Computed values

Compound  Space group  Case  lab value  Functional  Remark  Result
SrSn2As2  R-3m  (11-20) surface, 4.2 Å film  -  r2SCAN meta-GGA  -  specific surface energy 0.54 J m-2
ordered Sr0.25Ca0.75O  Pm-3m, #221  scandium replacing strontium, 1 in 4  -  DD-RSH-CAM  doubtful  total spin magnetic moment of the cell 0.000 μ_B; highest spin moment of any atom 0.000 μ_B
Cu2PdY3  P4/mmm, #123  -  -  r2SCAN meta-GGA  -  atomic volume 21.0 Å³/atom
(010)-oriented ClHNiO surface  R3m, #160  8.1 Å film  -  r2SCAN meta-GGA  -  electron affinity χ 4.88 eV
ordered Al0.75Ga0.25P0.25As0.5Sb0.25  P1, #1  -  -  mTASK  -  electron effective mass m* 0.31 m0
Ir2MgSn2  P-3m1, #164  -  -  HSE06 hybrid DFT  -  theoretical E_gap 0.00 eV
KRbSbScTe4  P2/m, #10  -  -  GGA-PBEsol  -  atomic volume 34.0 Å³/atom
(001)-oriented CuS2Sb surface  C2/c, #15  10.6 Å film  bulk CuS2Sb (Pnma): band gap = 1.5 eV (approximate)  MS-B86bl  -  theoretical E_gap 0.19 eV
(10-10)-oriented Al5Mn surface  P6322, #182  12.4 Å film  -  GGA-PBEsol  doubtful  specific surface energy 1.68 J m-2
Al2Nb2Ti3  R-3m, #166  -  -  GAM  -  atomic volume 16.9 Å³/atom
(010)-oriented KCO2H surface  Cmcm, #63  10.2 Å film  -  r2SCAN meta-GGA  -  electron affinity χ 2.18 eV
(10-10)-oriented D019 SnTi3 surface  -  10.1 Å film  -  r2SCAN meta-GGA  -  mean density of states in a window of roughly ±0.2 eV centred on EF 1.354 states/eV per atom
SrZn2P2  I4/mmm  (100) surface, 11.7 Å film  -  HSE06 hybrid DFT  -  avg. NN distance rNN 2.518 Å; extent of the slab's atomic coordinates along the surface normal 10.32 Å; minimum atomic pair distance r_min 2.304 Å
BaCd2Cs2Te4  P-1, #2  iodine replacing tellurium (3-fold site), 1 in 12  -  HSE06 hybrid DFT  -  theoretical largest Eg near the Fermi energy 1.975 eV; theoretical HOMO-LUMO gap 0.000 eV
(110)-oriented AgCl6Rb2Rh surface  Fm-3m, #225  14.0 Å film  -  r2SCAN meta-GGA  -  electron affinity χ 5.50 eV
FeWO4Cl  P4/nmm  neutral W vacancy, 28-atom cell  -  r2SCAN+rVV10  not the ground state  mean radial shift ⟨Δr⟩ of the defect's first neighbours (negative if inward) 0.363 Å; maximum change in position of a host atom 0.364 Å
sillimanite (Al2O5Si)  -  -  band gap = 9.1 eV (single crystal, XPS valence edge plus core-level electron energy loss onset)  HSE06 hybrid DFT  -  theoretical largest Eg near the Fermi energy 7.073 eV; theoretical HOMO-LUMO gap 7.073 eV
Cu4DyIn  F-43m, #216  yttrium replacing dysprosium, 1 in 4  -  HSE06 hybrid DFT  doubtful: the cells may be in different spin or electronic states, so their differences needn't come from the stated change  mean density of states in a window of roughly ±0.4 eV centred on EF 0.505 states/eV per atom; spin polarisation of the electronic states near the Fermi level -59.53 %; total spin magnetic moment of the cell 14.68 μ_B; highest spin moment of any atom 4.686 μ_B
(110)-oriented rock-salt GaTe surface  Fm-3m, #225  10.2 Å film  -  MACE-MPA-0 (machine-learned potential)  -  specific surface energy 0.29 J m-2
As4BGaIn2  Pm, #6  -  -  r2SCANh  doubtful  theoretical largest Eg near the Fermi energy 0.232 eV; theoretical HOMO-LUMO gap 0.232 eV
Cs6Fe2O5  Cm, #8  -  -  GGA-PBEsol  -  highest spin moment of any atom 2.937 μ_B
AlCa6FeO2  Fm-3m, #225  -  -  DFT-LDA  doubtful  total magnetic moment per atom 0.22 Bohr magnetons per atom
Mg2YAs2  P-3m1  (10-11) surface, 13.1 Å film  -  r2SCAN meta-GGA  -  mean density of states in a window of roughly ±0.2 eV centred on EF 0.330 states/eV per atom
Ti3NbRu4  P4/mmm  neutral Ti vacancy (site 1 of 2), 32-atom cell  -  GGA-PBEsol  doubtful  mean density of states in a window of roughly ±0.4 eV centred on EF 0.401 states/eV per atom
SrRu2GeP  I4mm  neutral O interstitial, 25-atom cell  -  HSE06 hybrid DFT  -  mean density of states in a window of roughly ±0.4 eV centred on EF 0.268 states/eV per atom
GeIn3Sr2Zn4  C222, #21  mercury replacing zinc (site 2 of 3), 1 in 12  -  AM05  doubtful: it includes the strain energy of another functional's geometry  energy of substitution -0.17 eV
MoNb3W2  P4mm, #99  neutral tungsten-site vacancy (14-fold site), 24-atom cell  -  r2SCAN meta-GGA  -  mean density of states in a window of roughly ±0.4 eV centred on EF 0.818 states/eV per atom
Ag2AlSe4Te  P1, #1  -  -  r2SCAN meta-GGA  -  lattice parameter a 5.880 Å; unit-cell edge length b 6.470 Å; unit-cell parameter c 6.734 Å
ordered InSbSe1.5Te1.5  C2/m, #12  ultrathin sheet, 1 layer  -  rVV10  doubtful  WF 5.56 eV
InNiY2  -  thin film exposing the (110) face, about 7 Å thick (on the ordered crystal's own axes)  -  rMS-RPBEl  -  mean density of states in a window of roughly ±0.2 eV centred on EF 0.836 states/eV per atom
Au2Te2Y7  Imm2, #44  -  -  r2SCAN meta-GGA  -  mean density of states in a window of roughly ±0.4 eV centred on EF 0.842 states/eV per atom
(0001)-oriented 9R Li surface  -  22.3 Å film  Li (Im-3m): work function = 2.9 eV  r2SCAN meta-GGA  -  WF 3.26 eV